| crystal | symmetry | case | functional | remark | result | lab value |
|---|---|---|---|---|---|---|
| In$_{7}$Te | Fm$\bar{3}$m | uniaxially strained by -0.75% along [110] | DFT-LDA | doubtful: the k-mesh, or the interpolation on it, may be too coarse | density of states within about 0.2 eV of the Fermi level 0.378 states/eV per atom | - |
| WCo$_{7}$ | Fm$\bar{3}$m | +2% biaxial strain parallel to (001) | DFT (r2SCAN) | - | density of states within about 0.2 eV of the Fermi level 0.886 states/eV per atom; spin polarisation near the Fermi level -41.87 %; largest spin moment on one atom 2.121 μB; orbital moment of the most magnetic element 0.061 μB; energy relative to the unstrained cell 4.142 meV/atom; mean in-plane stress, positive in tension 2.861 GPa | - |
| VPd2Ge | I4/mmm | - | PET-OMat-S (machine-learned potential) | not the ground state | bulk modulus 153 GPa | - |
| MoCl$_{6}$ | P$\bar{3}$1m | 1 GPa | rev-vdW-DF2 | - | calculated smallest direct gap 0.824 eV | - |
| ScFeAl$_{2}$ | Cmcm | spin polarisation off | DFT (r2SCAN) | - | density of states within about 0.4 eV of the Fermi level 0.857 states/eV per atom | - |
| ordered GaTe$_{0.5}$S$_{0.5}$ | P$\bar{6}$m2 | P3m1 ordered phase, 0% dissimilar pairs | PET-OMAD-S+D3(BJ) (machine-learned potential) | - | volume 23.9 Å³ per atom | - |
| iron digermanide | I4/mcm | uniaxially strained by -0.75% along [001] | WC | - | calculated band gap 0.00 eV | unstrained FeGe2 (I4/mcm): band gap 0 eV (metallic, no gap) |
| AuCl3 | P21/c | +2% biaxial strain in the (001) plane | r2SCAN+D3(BJ) | - | longest distance from Au to its first shell of neighbours 2.356 Å; strain normal to the (001) plane -2.140 % | - |
| ThMn12-type LaFe$_{12}$ | - | - | DFT (r2SCAN) | - | formation energy 0.08 eV per atom | - |
| Hf$_{2}$TaMoS$_{8}$ | P3m1 | - | r2SCAN-L | doubtful: it includes the strain energy of another functional's geometry | formation energy -1.31 eV per atom | - |
| MnFe$_{2}$In$_{3}$ | Cmmm | - | PBEsol+DMFT | - | largest lasting moment of a d shell in the paramagnet 3.203 μB; largest instantaneous moment of a d shell 3.411 μB | - |
| Rb$_{2}$SiH$_{6}$ | Fm$\bar{3}$m | - | DFT (PBEsol) | - | bulk modulus 20 GPa | - |
| TlAsP$_{2}$S$_{6}$ | P2$_{1}$ | lattice fixed to that of TlSbP$_{2}$S$_{6}$ | M05 | - | calculated band gap 3.77 eV | - |
| SrMnSb$_{2}$ | P4/nmm | -0.75% biaxial strain parallel to (001) | hybrid DFT (HSE06) | - | largest spin moment on one atom 4.435 μB | unstrained SrMnSb2 (orthorhombic Pnma): ordered moment 3.8 μB (for Mn, neutron diffraction) |
| InPSTe$_{2}$ | Imm2 | 2 GPa | DFT (r2SCAN) | - | density of states within about 0.2 eV of the Fermi level 0.370 states/eV per atom | - |
| Sr$_{2}$CaCoS$_{6}$ | P2$_{1}$/c | - | DFT (r2SCAN) | - | bulk modulus 56 GPa | - |
| ZrNbTa$_{2}$Ge$_{2}$ | P4mm | - | DFT-LDA | doubtful: it includes the strain energy of another functional's geometry | formation energy -0.51 eV per atom | - |
| CoNi$_{5}$O$_{8}$ | F$\bar{4}$3m | +1% biaxial strain parallel to (111) | CHGNet 0.3.0 (machine-learned potential) | - | volume 10.3 Å³ per atom | - |
| GeBi$_{2}$Se$_{2}$Te$_{2}$ | R$\bar{3}$m | - | DFT (r2SCAN) | - | volume 28.7 Å³ per atom | - |
| Rb$_{2}$FeBr$_{5}$ | I4mm | - | TM | not the ground state | largest spin moment on one atom 3.773 μB | - |
| Cs3K2AuSb2 | R-3m | on the lattice of Cs3K2AuAs2 | SCAN | - | calculated band gap 1.51 eV | - |
| wolframite indium tantalate | - | -1% biaxial strain parallel to (010) | WC | - | calculated smallest direct gap 3.853 eV | - |
| FePt$_{3}$Ni$_{3}$ | R3m | - | PET-OMat-S (machine-learned potential) | - | lowest optical phonon at the zone centre (negative if imaginary) 40.11 cm⁻¹ | - |
| TiVB$_{2}$ | Amm2 | - | DFT (PBEsol) | - | calculated band gap 0.00 eV | - |
| Co$_{6}$PdNi | Pmm2 | - | DFT (PBEsol) | - | lattice constant a 2.520 Å; lattice constant b 8.080 Å; lattice constant c 4.309 Å; density 9.815 g/cm³; mean distance to the nearest neighbour 2.433 Å | - |
| C$_{8}$H$_{7}$BrO$_{2}$ | P$\bar{1}$ | 4 GPa | r2SCAN+D4 | doubtful | hole mass (harmonic mean over directions) 2.102 m_e | - |
| Au$_{3}$TeSe$_{3}$Br | R3m | - | TASK | - | calculated smallest direct gap 1.472 eV | - |
| RhPdIn2 | P4/mmm | P4/mmm order with 33% unlike pairs | PBEsol+DMFT | - | largest lasting moment of a d shell in the paramagnet 0.091 μB; largest instantaneous moment of a d shell 1.134 μB; mass enhancement of the quasiparticles 1.091 | - |
| Mg$_{2}$CdHg$_{3}$O$_{6}$ | C2/m | - | DFT (PBEsol) | - | electron effective mass 0.42 electron masses | - |
| In6PSb5 | Pmmm | - | v2-sregTM | - | density of states within about 0.4 eV of the Fermi level 0.538 states/eV per atom | - |
| Nb$_{3}$Si$_{4}$C$_{7}$ | R3m | - | DFT (r2SCAN) | - | density 4.704 g/cm³; mean distance to the nearest neighbour 1.950 Å; lattice constant a 3.185 Å; lattice constant c 57.29 Å; mean distance from the Nb site to its 4 nearest neighbours 2.075 Å | - |
| VSiC$_{2}$ | P3m1 | uniaxially strained by -0.5% along [11$\bar{2}$0] | hybrid DFT (HSE06) | - | calculated band gap 0.00 eV | - |